formula & space group & case & theory & remark & result & experimental value \\
\hline
BaTa2As2O11 & R-3m & applied [1-100]–[11-20] shear of +1.5% & HSE06 & - & computed Eg (direct) 4.301 eV & - \\
EuGe2P2 & R-3m & - & HSE06 & - & computed energy gap 0.00 eV & - \\
Ba2GaNbO6 & P4/mmm & - & MACE-MPA-0 (machine-learned potential) & without LO-TO splitting & highest-frequency Γ mode without LO–TO splitting 652 1/cm & - \\
UPtSb & P6_3/mmc & - & HSE06 & - & spin polarisation near the Fermi level 24.34 %; max. atomic spin moment ms 2.381 μB & - \\
double perovskite Cs2AgAuCl6 & I4/mmm & - & LDA & - & mean atomic volume 26.3 Å³/atom & volume 29.98 Å³/atom (diffraction) \\
Ce3GeN & Pm-3m & - & PBEsol+SOC & - & magnetic moment per atom 0.30 μB per atom & - \\
Pd3CuO & Pm-3m & - & PBEsol & - & mean atomic volume 13.5 Å³/atom & - \\
BaLiSeF & P4/nmm & - & PET-MAD-S 1.6 (machine-learned potential) & - & mean atomic volume 21.6 Å³/atom & - \\
β-BaCu2S2 & - & uniaxial strain ε = -0.75% along [110] & PBEsol & - & E(ε) − E(0) 0.261 meV/atom; uniaxial tensile stress (negative in compression) -0.568 GPa & - \\
molybdenum mononitride (MoN) & P6_3/mmc & applied [0001]–[11-20] shear of +3% & HSE06 & - & computed energy gap 0.00 eV & unstrained MoN (P63mc): band gap 0 eV (a metal, no gap) \\
Mn2Co2Ni3 & Cmmm & - & r²SCAN & not the ground state & volumetric mass density 8.240 g/cm^3; average nearest-neighbor distance 2.402 Å; a-axis lattice constant 3.757 Å; b 17.21 Å; unit-cell parameter c 2.517 Å; ⟨dNN⟩ (Mn site, 12-fold coordination) 2.577 Å & - \\
Fe2Pt7 & P-31m & - & MACE-MPA-0 (machine-learned potential) & - & elastic stiffness coefficient c44 68.63 GPa; isotropic Poisson ratio (VRH) 0.355; polycrystalline longitudinal elastic wave velocity vl 4.309 km/s; S-wave velocity of the polycrystalline material 2.045 km/s; Debye characteristic temperature from elastic data 277.4 K & - \\
Sc2Al3SiGe & P-1 & +1.5% (001) biaxial strain & r²SCAN & - & a-axis lattice constant 5.300 Å; b 7.644 Å; unit-cell parameter c 7.550 Å; volumetric mass density 3.650 g/cm^3; average nearest-neighbor distance 2.592 Å; shortest Ge nearest-neighbour distance 2.411 Å & - \\
ordered Hf0.5Zr0.5SnS2Se2 & C2/m & - & HSE06 & - & computed Eg (direct) 0.770 eV & - \\
NbPd2 & Immm & at a pressure of 6 GPa & HSE06 & - & mean atomic volume 15.0 Å³/atom & - \\
Co4InSn2Sb & I4/mmm & - & GAM & - & enthalpy of formation 0.65 eV atom⁻¹ & - \\
V3Mn4Ga & R-3m & - & PBEsol & - & enthalpy of formation -0.31 eV atom⁻¹ & - \\
Ag3Cu3Ga2 & Pmmm & - & r²SCAN & - & D(E) averaged from about 0.2 eV below to about 0.2 eV above EF 0.288 states/eV per atom & - \\
PbLaFeSnO6 & Pc & - & r2SCAN+rVV10 & not the ground state & magnetic moment per atom 0.50 μB per atom & - \\
HfTi3Sn2 & P3m1 & - & r²SCAN & - & D(E) averaged from about 0.4 eV below to about 0.4 eV above EF 0.738 states/eV per atom; energy relative to the P-6m2 ordering -34.08 meV/atom & - \\
Sc6As4TeS & C2/m & - & r2SCAN+D3(BJ)-ATM & - & D(E) averaged from about 0.4 eV below to about 0.4 eV above EF 0.340 states/eV per atom & - \\
IrCo2Ni8 & C2/m & -2% uniaxial strain along [010] & PET-OMat-S (machine-learned potential) & - & mean atomic volume 11.1 Å³/atom & - \\
C2N2O6S2 & C2/c & at a pressure of 3 GPa & r2SCAN+D3(BJ) & - & computed energy gap 4.11 eV & - \\
Mg6RhPt5 & Cmmm & - & r²SCAN & - & D(E) averaged from about 0.4 eV below to about 0.4 eV above EF 0.233 states/eV per atom & - \\